r2SCAN meta-GGA gives the S_N defect (site 3 of 4) in α-Si3N4 (space group P31c, #159) (1 in every 16 substituted) (remark: doubtful: it includes the strain energy of another functional's geometry) an energy of substitution of 5.35 eV.
Experiment gives Ag (Fm-3m) a shear modulus of 29 GPa (polycrystal, cast block, average over directions, torsion), a Young's modulus of 75.8 GPa (298 K), a C11 of 122 GPa (fcc), a C12 of 93 GPa (single crystal, 300 K) and a C44 of 45.3 GPa (single crystal, 298 K). DFT (PBE) gives Ag a mean density of states in a window of roughly ±0.4 eV centred on EF of 0.284 states/eV per atom, a VRH shear modulus G of 31.08 GPa, a VRH Young's modulus of 84.25 GPa, an elastic stiffness constant C11 of 115.6 GPa, an elastic stiffness constant C12 of 87.69 GPa and an elastic stiffness constant C44 of 52.72 GPa.
LDA (VWN) gives the (111) surface plane of Cu3Au-type TiZn3 (film 8.9 angstroms in thickness) a mean density of states in a window of roughly ±0.2 eV centred on EF of 0.821 states/eV per atom.
DFT (PBE) predicts that CaAl2Si2 (space group P-3m1) has a mean density of states in a window of roughly ±0.4 eV centred on EF of 0.136 states/eV per atom.
DFT (PBEsol) predicts that the neutral Fe_Zr defect in CuAl2-type Zr2Fe (iron-rich, 24 atoms/cell) has a formation energy E_f of 0.89 eV.
When undoped MgF2 (P42/mnm) is measured, the band gap is 12.4 eV (reflectance). HSE06@PBE predicts that the neutral V_F defect (2-fold site) in magnesium fluoride MgF2 (space group Imma, #74) (calculated in a cell of 24 atoms) has a calculated widest DOS gap near the Fermi level EF of 5.927 eV, a calculated occupied-unoccupied gap of 1.533 eV, a cell spin magnetic moment of 1 μB and a maximum spin magnetic moment on a single atom of 0.057 μB.
Measurements on TiSi2 (Fddd) find a work function of 3.95 eV. DFT (PBEsol) gives the (100) surface plane of C54-TiSi2 (film 6.0 angstroms in thickness) a WF of 4.02 eV.
vdW-DF-C09 gives the (11-20) surface plane of ordered Hf0.5Zr0.5N (space group P-6m2, #187) (film 7.9 angstroms in thickness) (remark: doubtful: it includes the strain energy of another functional's geometry) a surface formation energy of 3.21 J/m².
DFT (PBEsol) gives the (11-20) surface plane of rhombohedral LaAlO3 (space group R-3c, #167) (film 8.0 angstroms in thickness) a conduction band minimum below the vacuum level of 2.45 eV.
DFT-LDA gives ordered AlP0.5As0.5 (space group R3m, #160) (remark: doubtful: it includes the strain energy of another functional's geometry) a heat of formation of -0.52 eV atom⁻¹.
DFT (PBEsol) gives the neutral V_S defect in ZrSiS (space group P4/nmm, #129) (24-site supercell, all Δμ = 0 relative to the elemental phases) a formation energy E_f of 3.59 eV.
PET-OMat-S (machine-learned potential) predicts that the Ge_Si defect in sinoite (Si2N2O) (1 in every 12 substituted) has an energy of substitution of 2.82 eV.
DFT (PBEsol) gives the N_Ge defect in ordered Ge0.125Si0.875 (space group Pm, #6) (1 in every 4 substituted) a unit cell dimension a of 6.253 Å, a unit cell dimension b of 3.782 Å, a cell length c of 6.560 Å, a mean distance between the dopant and its 4 nearest neighbours of 1.971 Å and a ΔV/V (per-atom volumes) of -4.613 %.
DFT (PBEsol) gives ordered In0.6Al0.4P0.8Sb0.2 (space group P1, #1) a unit cell dimension a of 4.116 Å, a unit cell dimension b of 5.806 Å and a cell length c of 10.96 Å.
DFT (PBE) predicts that the neutral V_C defect in Ti2HfCN2 (space group P3m1, #156) (calculated in a cell of 24 atoms) has a mean density of states in a window of roughly ±0.4 eV centred on EF of 0.374 states/eV per atom.
DFT (PBE) predicts that the (100) surface plane of titanium niobium oxide TiNbO4 (space group I-4m2, #119) (film 3.9 angstroms in thickness) has a WF of 4.03 eV.
MACE-MPA-0 (machine-learned potential) gives a neutral O interstitial in GaAl5N6 (space group P3m1) (48-atom cell, from the pure elements) a formation energy E_f of 1.25 eV.
In experiments on bulk TlInSe2 (I4/mcm), the band gap is 1.1 eV. HSE06@PBE predicts that the (101) surface plane of TlSe-type TlInSe2 (film 7.8 angstroms in thickness) has a calculated energy band gap of 1.91 eV.
DFT (PBEsol) gives the (0001) surface of Mn3Ir (space group P63/mmc) (8.0 Å film) (remark: doubtful) an average distance from each atom to its closest neighbor of 2.363 Å, a film thickness t from the outermost nuclear positions of 6.002 Å and a shortest interatomic contact of 2.322 Å.
DFT-LDA gives the Al_Ge defect in alpha-quartz GeO2 (space group P3221, #154) (16.7% Al doping) a cell spin magnetic moment of 1 μB and a maximum spin magnetic moment on a single atom of 0.159 μB.
DFT (PBE) predicts that the (100) surface plane of ordered Hf0.5Ti0.5Si (space group Pmn21, #31) (film 3.7 angstroms in thickness) has a WF of 4.23 eV.
DFT (PBE) predicts that ordered CdS0.25Se0.75 (space group Pmm2, #25) has a calculated energy band gap of 0.74 eV.
DFT (PBE) gives the thallium indium bismuth fluoride TlInBi2F8 (space group Cm, #8) a mass density of 5.505 g/cm3, an average distance from each atom to its closest neighbor of 2.299 Å, a unit cell dimension a of 8.058 Å, a unit cell dimension b of 8.123 Å, a cell length c of 8.195 Å and a conventional-cell β of 90.15 degrees.
In the lab, Te (A8, P3121) shows a shear modulus of 16.7 GPa. In the lab, Te (hexagonal, P3121) shows a Young's modulus of 41.16 GPa and a Poisson's ratio of 0.33. DFT-LDA predicts that Te (space group C2, #5) has a VRH shear modulus G of 23.48 GPa, a VRH Young's modulus of 58.68 GPa and a Poisson's ratio νH in the Hill approximation of 0.249.
DFT (PBEsol) predicts that Bi substituting for Ti in Zr2TiSiO8 (space group I-4m2) (1 in 4) has a cell spin magnetic moment of 1 μB and a maximum spin magnetic moment on a single atom of 0.303 μB.
DFT (PBEsol) predicts that the (11-20) surface plane of CdSiN2 (space group R3m, #160) (film 7.8 angstroms in thickness) has a conduction band minimum below the vacuum level of 4.65 eV.
DFT (PBE) gives the (0001) surface plane of A-type Lu2O3 (space group P-3m1, #164) (film 17.3 angstroms in thickness) a surface formation energy of 0.74 J/m².
DFT (PBE) gives the (001) surface plane of ordered MnSi0.5Ge0.5 (space group P21, #4) (film 9.2 angstroms in thickness) an average distance from each atom to its closest neighbor of 2.351 Å, a film thickness t from the outermost nuclear positions of 8.575 Å and a shortest interatomic contact of 2.274 Å.
DFT (PBE) gives the neutral V_N defect (next to 6 Hf) in ordered Hf0.4Zr0.6N (space group C2/m, #12) (calculated in a cell of 30 atoms) an average outward breathing displacement of the defect's nearest neighbours of 0.045 Å and a greatest distance moved by any host atom of 0.053 Å.
DFT-LDA predicts that ordered TiNCl0.5Br0.5 (space group R3m, #160) has an electron effective mass m* of 1.35 mₑ.
DFT (PBE) gives the (100) surface of GaAl4As5 (space group I-4) (4.5 Å film) (remark: doubtful: it includes the strain energy of another functional's geometry) a surface formation energy of 1.17 J/m².
PET-OMat-S (machine-learned potential) gives intermetallic Sc3Cd (space group P63/mmc, #194) an atomic volume of 23.1 Å³/atom.